Computed values

With r2SCAN, averaged at 300 K, we obtain for Sr3SiO5 (space group P4/ncc) a mean hole mass of 2.21 mₑ.
With r2SCAN+rVV10, averaged at 300 K, we obtain for SnICl (space group Pnma) a mean hole mass of 1.209 mₑ.
With r2SCAN+rVV10, averaged at 300 K, we obtain for NaSH (space group R3m) a mean hole mass of 1.33 mₑ.
Calculations on Mg4ScPS4 (space group Cm) with a calculation of effective masses (r2SCAN on HSE06's structure, without spin-orbit coupling) yield a mean hole mass of 0.34 mₑ, a density-of-states mass of the electrons of 0.71 mₑ, an electron mass in the lightest direction of 0.19 mₑ, an electrons' distance to the next band at their edge of 0.61 eV, a density-of-states mass of the holes of 0.59 mₑ and a hole mass in the lightest direction of 0.18 mₑ.
With r2SCAN+rVV10, averaged at 300 K, we obtain for BiBr (space group C2/m) a mean hole mass of 0.59 mₑ.
Calculations on FeGa3As4 (space group P-4m2) with r2SCAN+rVV10, averaged at 300 K yield a mean hole mass of 1.12 mₑ.
With r2SCAN, averaged at 300 K, we obtain for CaGeI4 (space group P21/m) a mean hole mass of 2.96 mₑ.
With r2SCAN+D4, averaged at 300 K, we obtain for BiRhS (space group Pca21) a mean hole mass of 0.515 mₑ.
With r2SCAN+rVV10, averaged at 300 K, we obtain for P-Cu2WS4 a mean hole mass of 1.20 mₑ.
Calculations on Zn2Al3Sb3Se2 (space group C2) with a calculation of effective masses (r2SCAN on HSE06's structure, without spin-orbit coupling) yield a mean hole mass of 0.64 mₑ, a density-of-states mass of the electrons of 0.12 mₑ, an electron mass in the lightest direction of 0.12 mₑ, an electron mass in the heaviest direction of 0.13 mₑ, an electrons' distance to the next band at their edge of 1.94 eV and a density-of-states mass of the holes of 1.65 mₑ.
Calculations on Zn3WO6 (space group R3) with a calculation of effective masses (r2SCAN on HSE06's structure, without spin-orbit coupling) yield a mean hole mass of 1.64 mₑ, a density-of-states mass of the electrons of 1.54 mₑ, an electron mass in the lightest direction of 0.77 mₑ, an electron mass in the heaviest direction of 6.39 mₑ, an electrons' distance to the next band at their edge of 0.95 eV and a density-of-states mass of the holes of 2.89 mₑ.
Calculations on half-Heusler TiIrSb (space group F-43m) with r2SCAN, averaged at 300 K yield a mean hole mass of 0.92 mₑ.
With r2SCAN, averaged at 300 K, we obtain for InBr (space group Fm-3m) a mean hole mass of 0.30 mₑ.
Calculations on MgWN2 (space group P63/mmc) with r2SCAN, averaged at 300 K yield a mean hole mass of 0.39 mₑ.
Calculations on CdGa2SiAs4 (space group I-42m) with a calculation of effective masses (r2SCAN on HSE06's structure, without spin-orbit coupling) yield a mean hole mass of 0.36 mₑ, a density-of-states mass of the electrons of 0.06 mₑ, an electron mass in the lightest direction of 0.06 mₑ, an electron mass in the heaviest direction of 0.07 mₑ, an electrons' distance to the next band at their edge of 0.87 eV and a density-of-states mass of the holes of 0.44 mₑ.
Calculations on Cs2HgPdCl6 (space group I4/mmm) with a calculation of effective masses (r2SCAN on HSE06's structure, without spin-orbit coupling) yield a mean hole mass of 2.32 mₑ, a density-of-states mass of the electrons of 3.17 mₑ, an electron mass in the lightest direction of 1.11 mₑ, an electron mass in the heaviest direction of 2.55 mₑ, an electrons' distance to the next band at their edge of 2.18 eV and a density-of-states mass of the holes of 4.01 mₑ.
Calculations on AgIn3Se5 (space group C222) with r2SCAN+rVV10, averaged at 300 K yield a mean hole mass of 1.08 mₑ.
Calculations on B2O3-II with r2SCAN, averaged at 300 K yield a mean hole mass of 2.96 mₑ.
With r2SCAN+rVV10, averaged at 300 K, we obtain for Hg3Te2Cl2 (space group I213) a mean hole mass of 2.24 mₑ.
With PBE+D3, averaged at 300 K, we obtain for BiCl (space group C2/m) a mean hole mass of 0.31 mₑ.
With a calculation of effective masses (r2SCAN on HSE06's structure, without spin-orbit coupling), we obtain for GaSnSbO6 (space group P312) a mean hole mass of 2.73 mₑ, a density-of-states mass of the electrons of 0.21 mₑ, an electron mass in the lightest direction of 0.21 mₑ, an electron mass in the heaviest direction of 0.22 mₑ, an electrons' distance to the next band at their edge of 5.00 eV and a density-of-states mass of the holes of 9.82 mₑ.
With r2SCAN, averaged at 300 K, we obtain for CuSbSe2 (space group P3m1) a mean hole mass of 0.44 mₑ.
With r2SCAN+rVV10, averaged at 300 K, we obtain for LaMg2I7 (space group C2/m) a mean hole mass of 1.68 mₑ.
With r2SCAN, averaged at 300 K, we obtain for BiSCl (space group Pnma) a mean hole mass of 1.90 mₑ.
Calculations on ordered Mg0.5Hg0.5Se (space group P-4m2) with r2SCAN+rVV10, averaged at 300 K yield a mean hole mass of 0.85 mₑ.
With r2SCAN, averaged at 300 K, we obtain for TlGaO2 (space group R32) a mean hole mass of 1.21 mₑ.
Calculations on In2Te3 (space group Cc) with r2SCAN+rVV10, averaged at 300 K yield a mean hole mass of 0.59 mₑ. As measured, In2Te3 (α, F-43m) has a hole mass of 1.23 m_e (334 K, Hall effect).
Calculations on CuZrTaS5 (space group Cmc21) with r2SCAN+rVV10, averaged at 300 K yield a mean hole mass of 0.46 mₑ.
With a calculation of effective masses (r2SCAN on HSE06+D3's structure, without spin-orbit coupling), we obtain for HfSe2 (space group R-3m) a mean hole mass of 0.47 mₑ, a density-of-states mass of the electrons of 1.15 mₑ, an electron mass in the lightest direction of 0.31 mₑ, an electron mass in the heaviest direction of 0.60 mₑ, an electrons' distance to the next band at their edge of 3.17 eV and a density-of-states mass of the holes of 1.29 mₑ.
With r2SCAN+D4, averaged at 300 K, we obtain for 2H-MoSe2 a mean hole mass of 0.94 mₑ. In the lab, MoSe2 (P63/mmc) shows a hole mass of 0.6 m_e (monolayer, 80 K, micro-ARPES).
Calculations on Tl2PbZrS4 (space group C2/c) with r2SCAN, averaged at 300 K yield a mean hole mass of 0.41 mₑ.
Calculations on Cd3S2Br2 (space group R-3m) with a calculation of effective masses (r2SCAN on HSE06+D3's structure, without spin-orbit coupling) yield a mean hole mass of 1.29 mₑ, a density-of-states mass of the electrons of 0.79 mₑ, an electron mass in the lightest direction of 0.28 mₑ, an electron mass in the heaviest direction of 0.68 mₑ, an electrons' distance to the next band at their edge of 1.99 eV and a density-of-states mass of the holes of 5.50 mₑ.